Computed values

antifluorite magnesium stannide (Fm-3m), [001], [110] shear strain component = +1.5% | PET-OMAD-S (machine-learned potential) (remark: without LO-TO splitting) | highest optical phonon frequency at Γ: 212 cm^-1 [experiment: unstrained Mg2Sn (antifluorite, Fm-3m): highest zone-centre phonon 221 cm⁻¹ (ceramic, 300 K, Raman spectroscopy)]
cubic Bi3Na (Pm-3m) | MACE-MPA-0 (machine-learned potential) (remark: without LO-TO splitting) | highest optical phonon frequency at Γ: 124 cm^-1
LaCuOSe (P4/nmm), on the lattice of LaCuOTe | PBEsol (remark: without LO-TO splitting) | highest optical phonon frequency at Γ: 403 cm^-1
tetragonal BiSn (I-4m2), ε_biax = +1.2% in the (100) plane | PBE (remark: without LO-TO splitting) | highest optical phonon frequency at Γ: 83 cm^-1
rhombohedral NiPtFe2 (R-3m) | EAM (force field) (remark: without LO-TO splitting) | highest optical phonon frequency at Γ: 278 cm^-1
trigonal ordered Ge0.625Si0.375 (P3m1), P = 6 GPa | PET-MAD-S 1.6 (machine-learned potential) (remark: without LO-TO splitting) | highest optical phonon frequency at Γ: 517 cm^-1
O3-ScNaO2 | PBEsol (remark: without LO-TO splitting) | highest optical phonon frequency at Γ: 528 cm^-1
cubic perovskite BZO, uniaxial strain ε = -2.4% along [111] | revPBE (remark: without LO-TO splitting) | highest optical phonon frequency at Γ: 483 cm^-1 [experiment: unstrained BaZrO3 (cubic perovskite, Pm-3m): highest zone-centre phonon 516 cm⁻¹ (single crystal, infrared reflectivity with Kramers-Kronig analysis)]
cubic Sc2CdO4 (Fd-3m), at the lattice parameters of CdIn2O4 | PBE (remark: without LO-TO splitting) | highest optical phonon frequency at Γ: 541 cm^-1
trigonal Ti2CdSiO6 (P-3m1) | PET-OMat-S (machine-learned potential) (remark: without LO-TO splitting) | highest optical phonon frequency at Γ: 745 cm^-1
cubic SnHf3O8 (P-43m) | PBEsol (remark: without LO-TO splitting) | highest optical phonon frequency at Γ: 713 cm^-1
Bi2O2Se (I4/mmm), -2.4% uniaxial strain along [001] | MS2 (remark: without LO-TO splitting) | highest optical phonon frequency at Γ: 435 cm^-1
beta-tungsten disilicide | PBE (remark: without LO-TO splitting) | highest optical phonon frequency at Γ: 408 cm^-1 [experiment: WSi2 (I4/mmm): highest zone-centre phonon 450 cm⁻¹ (film, Raman scattering)]
ideal beta-cristobalite silicon dioxide, uniaxial strain ε = -1.2% along [111] | LDA (remark: without LO-TO splitting) | highest optical phonon frequency at Γ: 1196 cm^-1 [experiment: unstrained SiO2 (rutile (stishovite), P42/mnm): highest zone-centre phonon 967 cm⁻¹ (Raman scattering)]
rhombohedral GaZn4InOs2 (R-3m) | PET-MAD-S 1.6 (machine-learned potential) (remark: without LO-TO splitting) | highest optical phonon frequency at Γ: 211 cm^-1
WMoO6 (P4mm) | MACE-MPA-0 (machine-learned potential) (remark: without LO-TO splitting) | highest optical phonon frequency at Γ: 964 cm^-1